DFT results

KBiC2O6 in C2/c / HSE / volume per atom 14.3 A^3/atom
PbZn5La2 in Cmcm / r²SCAN / volume per atom 21.9 A^3/atom; vs measured: volume 21.98 Å³/atom (200 K, diffraction)
W8ZnBa7O32 in P1 / r²SCAN / volume per atom 16.5 A^3/atom
RuSc16Bi15O48 in R3 / r²SCAN / volume per atom 13.6 A^3/atom
Nb2Y2C3 in C2/m / r²SCAN / volume per atom 15.7 A^3/atom
FeCs3O3 in P2_1/c / HSE / volume per atom 24.2 A^3/atom
CuZr4C2N in R-3m / r²SCAN / volume per atom 14.2 A^3/atom
Li2SiO3 in Cmc21 / r²SCAN+rVV10 / volume per atom 9.7 A^3/atom; vs measured: volume 9.84 Å³/atom (diffraction)
ZnLuCsS3 in Cmcm / r²SCAN / volume per atom 26.5 A^3/atom
Nd2ZnSi3 in P6/mmm / r²SCAN / volume per atom 20.6 A^3/atom
D019 Ti3Ga in P63/mmc / r²SCAN / volume per atom 16.2 A^3/atom; vs measured: volume 16.54 Å³/atom (diffraction)
Al20YGd11O48 in F222 / r²SCAN / volume per atom 11.1 A^3/atom